Computed values

Crystal	Symmetry	Case	experiment	Functional	Remark	Result
ordered As2Se1.5S1.5	-	ultrathin sheet	-	WC	doubtful: it includes the strain energy of another functional's geometry	E_f -0.05 eV/atom
ordered Ge0.5Si0.5O2	Cmmm, No. 65	(010)-oriented surface, 12.3 Å thick film	-	optB88-vdW	-	calculated smallest direct gap 2.216 eV
antifluorite Rb2Se	Fm-3m	(111) surface, 13.8 Å film	-	PBE+D3(BJ)	-	conduction band minimum below the vacuum level 1.23 eV
CdZnS2	R3m	(11-20) surface, 7.9 Å film	-	GGA-PBEsol	-	ionization energy 6.04 eV
AsBrTa	R3m, No. 160	ultrathin sheet, 1-layer slab	-	PBE+D3(BJ)	-	E_f -0.26 eV/atom
Co2SiO4	Fd-3m	-	Co2SiO4 (Pnma): volume 10.62 Å³/atom (diffraction)	GGA-PBE	-	volume per atom 9.7 Å3/atom
HfO8Si2Zr	I-4m2, No. 119	-	-	GGA-PBE	-	unit-cell edge length a 6.666 Å; c-axis length 6.030 Å
ordered Si0.5Ge0.25Sn0.25	R3m, No. 160	(11-20)-oriented surface, H-terminated 8.2 Å slab	-	GGA-PBEsol	-	nucleus-to-nucleus film thickness excluding hydrogen atoms 6.310 Å; shortest distance between non-H atoms 2.343 Å
ordered Ta0.5Nb0.5As	Imm2, No. 44	(010)-oriented surface, 3.4 Å thick film	-	GGA-PBEsol	doubtful: the gap is so narrow that the bands may be crossed or inverted	calculated smallest direct gap 0.123 eV
Ag3In4	Amm2	Cd substituting for In (11-fold site), 25% Cd	-	LDA	doubtful	density of electronic states g(E) within roughly 0.4 eV on either side of the Fermi level 0.270 states/eV per atom
chalcopyrite CuGaSe2	I-42d	(110) surface, 5.9 Å film	-	GGA-PBEsol	-	specific surface energy 0.41 J/m^2
titanium disilicide	-	slab model of the (001) surface, ≈7 Å thick, Si → Al substitution at the outermost Si sites	-	GGA-PBEsol	-	mean NN distance 2.535 Å; z_max − z_min of the atomic positions 5.872 Å; distance from a substituted site to the nearest host atom in the film 2.559 Å
Al2GaInO6	R3, No. 146	neutral In on the Ga site, 40-atom simulation cell	-	PBE+D4	-	calculated widest gap in the density of states around EF 2.873 eV; calculated energy separation between the highest filled and lowest empty states 2.873 eV
Al7BN8	P3m1	-	-	GGA-PBE	-	volume per atom 10.0 Å3/atom
Te4Ti5	I4/m, No. 87	(001)-oriented surface, 3.7 Å thick film	-	optB88-vdW	-	conduction band minimum below the vacuum level 4.01 eV
Ni2GeSi	P21	(001) surface, 9.4 Å film	-	GGA-PBE	-	electron work function 4.50 eV